Task: estimate the GGA-PBEsol result for WZn7 (#225).
Answer: volume 14.1 Å3/atom

Task: estimate the Stillinger-Weber (force field) result for Cd2HgS2Te (#44) (+3% isotropic strain within the (010) plane).
Answer: volume 28.6 Å3/atom

Task: estimate the GGA-PBEsol result for In5GaP4Sb2 (#21) (uniaxial strain ε = -0.5% along [010]).
Answer: volume 27.2 Å3/atom

Q: What does N12 give for Hg8SeTe7 (P-42m)?
A: The volume is 34.6 Å3/atom.

Task: estimate the r²SCAN result for BaAgSi6 (P4/mmm).
Answer: volume 19.7 Å3/atom

Task: estimate the PET-OMAD-S (machine-learned potential) result for Ga2Al3N3P2 (#160).
Answer: volume 14.1 Å3/atom

Q: What does BEEF-vdW give for KLaZr2O6 (#44)?
A: The volume is 14.3 Å3/atom.

Task: estimate the r²SCAN result for Ag2Ga2SeSTe2 (C2) (+1% biaxial strain in the (001) plane).
Answer: volume 26.8 Å3/atom

Task: estimate the optB88-vdW result for BiSeO (I4/mmm).
Answer: volume 21.7 Å3/atom

Q: What does GGA-PBEsol give for NaBeSb (P63/mmc)?
A: The volume is 22.6 Å3/atom.
Measurements on it find a volume of 23.10 Å³/atom (diffraction).

Task: estimate the GGA-PBEsol result for MgZnO2 (#141) (external pressure of 7.5 GPa).
Answer: volume 9.2 Å3/atom

Q: What does r²SCAN give for Li2AcAlSe3S (#8)?
A: The volume is 23.3 Å3/atom.

Q: What does HSE give for InGa2Te2 (#160)?
A: The volume is 27.0 Å3/atom.

Task: estimate the PET-OMat-S (machine-learned potential) result for Ta3Tl (#123) (external pressure of 3 GPa).
Answer: volume 18.9 Å3/atom

Task: estimate the HSE result for omega-phase Nb (uniaxial strain ε = +1.5% along [1-100]).
Answer: volume 18.4 Å3/atom
When unstrained Nb (Im-3m) is measured, the volume is 18.56 Å³/atom (diffraction).

Q: What does LDA give for RbGaBr3 (#12)?
A: The volume is 33.0 Å3/atom.

Task: estimate the PET-OMat-S+D3(BJ) (machine-learned potential) result for HgZn2TeSe2 (#44).
Answer: volume 26.6 Å3/atom

Q: What does r²SCAN give for ScPt2Cu (I4/mmm)?
A: The volume is 15.2 Å3/atom.

Q: What does r²SCAN give for Al6WO12 (#148) (external pressure of 6 GPa)?
A: The volume is 8.8 Å3/atom.

Task: estimate the GGA-PBEsol result for In4NSb3 (#25).
Answer: volume 28.6 Å3/atom

Q: What does r²SCAN give for K2NaLiZn2O4 (Cm)?
A: The volume is 14.2 Å3/atom.

Task: estimate the SOGGA result for LaYBi2 (#12).
Answer: volume 32.3 Å3/atom

Task: estimate the r²SCAN+rVV10+SOC result for Ga3Al2N3Sb2 (R3m).
Answer: volume 16.9 Å3/atom

Q: What does HSE give for SbSO3F (P21/m)?
A: The volume is 18.0 Å3/atom.

Task: estimate the optB88-vdW result for Ag10PtAu (#69) (+3% isotropic strain within the (100) plane).
Answer: volume 18.4 Å3/atom

Q: What does r²SCAN give for In3Al2N5 (Imm2)?
A: The volume is 13.3 Å3/atom.

Q: What does HSE give for AgAlGeSe4 (#82)?
A: The volume is 25.6 Å3/atom.

Task: estimate the HSE result for IrPb (#194).
Answer: volume 20.7 Å3/atom
Measurements on IrPb (P63/mmc) find a volume of 19.21 Å³/atom (diffraction).

Q: What does GGA-PBEsol give for Na2Mg2AsSb (#99)?
A: The volume is 24.9 Å3/atom.

Q: What does PET-MAD-S 1.6 (machine-learned potential) give for Al4N3P (#8)?
A: The volume is 12.6 Å3/atom.

Task: estimate the r²SCAN result for RbBeCl3 (#36) (uniaxial strain ε = +0.8% along [001]).
Answer: volume 27.1 Å3/atom

Q: What does WC give for Ga2Al2PSb3 (Fmm2)?
A: The volume is 26.5 Å3/atom.